DFT results

When rhombohedral BaTiO3 (R3m) (under biaxial strain of +1% in the (0001) plane) is calculated with DFT-HSE06, the calculated smallest valence-to-conduction band gap at the same k-point is 4.283 eV. Measurements on unstrained BaTiO3 (tetragonal, P4mm) find a smallest direct gap of 3.13 eV (single crystal, 298 K, from k^2 extrapolation, optical absorption edge). When cubic TaZn3 (Pm-3m) is calculated with PET-OMAD-S (machine-learned potential), the formation enthalpy is -0.10 eV atom⁻¹. We ran PBEsol0 on a two-dimensional (2D) nanosheet of BN and found that its E_vac − E_VBM is 7.08 eV. When Na2TiO3 (C2/c) (-0.5% uniaxial strain along [001]) is calculated with r2SCAN0, the calculated VBM–CBM gap is 6.12 eV. We ran DFT-PBE on CuIn2 (Amm2) (at 1.5 GPa) and found that its V/N is 22.3 Å^3/atom. When TiMo2Ni9 (R3m) is calculated with DFT (LDA), the D(E) averaged from about 0.4 eV below to about 0.4 eV above E_F is 0.880 states/eV per atom. We ran DFT-PBEsol on orthorhombic CoFe (Cmmm) and found that its D(E) averaged from about 0.2 eV below to about 0.2 eV above E_F is 0.854 states/eV per atom, its average band velocity magnitude at E_F is 3.700 10⁵ m/s, its spin polarisation of the electronic states near the Fermi level is -63.51 %, its highest spin moment of any atom is 2.603 Bohr magnetons and its energy relative to the P2/c phase is -12.63 meV/atom. In the lab, CoFe (Pm-3m) shows an ordered moment of 2.8 μB (for Fe, ordered alloy, approximate, neutron diffraction and magnetization). When CdZn2S2Se (I-4m2) (+2% uniaxial strain along [100], other dimensions held) is calculated with optB88-vdW, the calculated VBM–CBM gap is 1.00 eV. When tetragonal ordered Ti0.5Zr0.5O2 (P-4m2) is calculated with PBE+U, the V/N is 10.9 Å^3/atom. When rutile MgF2 (P42/mnm) (under biaxial strain of +1.6% in the (001) plane) is calculated with PBE+D3, the calculated VBM–CBM gap is 6.76 eV. In experiments on unstrained MgF2 (P42/mnm), the optical gap is 11.8 eV (single crystal). We ran WC on CuAlO2 (Pna21) (+1% biaxial strain in the (010) plane) and found that its average electron effective mass is 0.59 m₀. We ran PET-MAD-S 1.6 (machine-learned potential) on In2GaAl3N6 (Cm) (-1.5% biaxial strain in the (001) plane) and found that its strain energy is 5.722 meV/atom and its half-trace of the in-plane stress tensor (compression negative) is -5.158 GPa. When rhombohedral ScLaBiTiO6 (R3) is calculated with CHGNet 0.3.0 (machine-learned potential), the lowest optical phonon frequency at Γ (imaginary shown as negative) is 80.76 1/cm. When monoclinic BaNaAgSnSe4 (C2) is calculated with r2SCAN+D3(BJ) (remark: without LO-TO splitting), the highest-frequency Γ mode without LO–TO splitting is 239 1/cm. When orthorhombic MgMnF4 (Cmmm) (+1% axial strain in the [010] direction) is calculated with DFT-PBE, the maximum distance from Mg to its first-shell neighbors is 2.057 Å and the mean ε_trans is -0.150 %. We ran PBE+U on rhombohedral GaCrO3 (R3c) (cell parameters taken from InCrO3) and found that its net magnetization is 0.60 μB per atom. When trigonal ordered Hg0.5Zn0.5S (P3m1) is calculated with SevenNet-l3i5+D3(BJ) (machine-learned potential), the lowest optical phonon frequency at Γ (imaginary shown as negative) is 40.24 1/cm. When β-AgI (P63mc) is calculated with HSE06@PBE, the calculated VBM–CBM gap is 2.45 eV. In the lab, it shows a band gap of 2.8 eV. When tetragonal PtCd3Se3Te (P4/mmm) is calculated with PET-MAD-S 1.6 (machine-learned potential), the isotropic shear modulus μ (Hill approximation) is 27.44 GPa, the VRH-averaged elastic modulus E is 73.28 GPa, the C11 is 136.4 GPa, the C12 is 38.88 GPa, the C13 is 41.18 GPa and the C33 is 152.4 GPa. We ran DFT-PBE on monoclinic ZrV2P12 (C2/c) and found that its highest spin moment of any atom is 1.110 Bohr magnetons. When hexagonal close-packed K is calculated with DFT-PBE, the V/N is 73.7 Å^3/atom. Experimentally, K (Im-3m) has a volume of 71.77 Å³/atom (66 K, diffraction). When Nb5Cu4Si4 (I4/m) (+0.5% biaxial strain in the (001) plane) is calculated with MACE-MPA-0 (machine-learned potential), the V/N is 14.5 Å^3/atom. In the lab, unstrained Nb5Cu4Si4 (I4/m) shows a volume of 14.38 Å³/atom (diffraction). We ran DFT-r2SCAN on TiVO4 (P21/c) (+1% biaxial strain in the (001) plane) (remark: doubtful) and found that its D(E) averaged from about 0.4 eV below to about 0.4 eV above E_F is 0.342 states/eV per atom and its spin polarisation of the electronic states near the Fermi level is 97.67 %. We ran PBE+D3 on AuInSeTe (P3m1) (remark: without LO-TO splitting) and found that its highest-frequency Γ mode without LO–TO splitting is 213 1/cm. We ran DFT-PBEsol on tetragonal InAgO (P4/mmm) and found that its C44 is 2.79 GPa. When NiFe (P4/nmm) (+1% biaxial strain in the (110) plane) is calculated with DFT-PBE, the length of lattice vector a is 2.490 Å, the unit cell dimension c is 7.345 Å, the density is 8.358 g/cm³, the avg. NN distance r_NN is 2.490 Å, the shortest center-to-vertex distance in the Fe coordination polyhedron is 2.490 Å and the maximum distance from Fe to its first-shell neighbors is 2.630 Å. Experiment gives unstrained NiFe (tetrataenite, P4/mmm) a density of 8.28 g/cm³. We ran SevenNet-0 (machine-learned potential) on monoclinic CoPt3Ni4Si8 (Cm) (-1.5% axial strain in the [001] direction) and found that its V/N is 13.3 Å^3/atom. When cubic Si4GeC3 (P-43m) (+2% uniaxial deformation along [111], cell otherwise fixed) is calculated with DFT-PBE, the calculated VBM–CBM gap is 0.00 eV. We ran DFT-PBEsol on cubic Te (Pm-3m) (under biaxial strain of -1.2% in the (001) plane) and found that its average band velocity magnitude at E_F is 16.12 10⁵ m/s and its half-trace of the in-plane stress tensor (compression negative) is -1.580 GPa. We ran CHGNet 0.3.0 (machine-learned potential) on a two-dimensional (2D) nanosheet of WSSe (biaxial in-plane strain ε = -1.6%) (remark: without LO-TO splitting) and found that its highest-frequency Γ mode without LO–TO splitting is 393 1/cm. When orthorhombic Mg2AgBiO4 (Pmc21) is calculated with DFT-PBEsol, the length of lattice vector a is 3.085 Å, the b is 11.36 Å, the unit cell dimension c is 6.107 Å, the density is 6.663 g/cm³ and the avg. NN distance r_NN is 2.050 Å. When tetragonal LaC2 (I4/mmm) is calculated with DFT-PBEsol, the D(E) averaged from about 0.2 eV below to about 0.2 eV above E_F is 0.340 states/eV per atom, the average band velocity magnitude at E_F is 7.398 10⁵ m/s, the intraband plasma frequency ω_p (isotropic average) is 5.741 eV, the ħω_p,ab is 5.337 eV, the Drude plasma energy ħω_p along the c axis is 6.474 eV and the direction-averaged ρλ is 12.41 10⁻¹⁶ Ω m².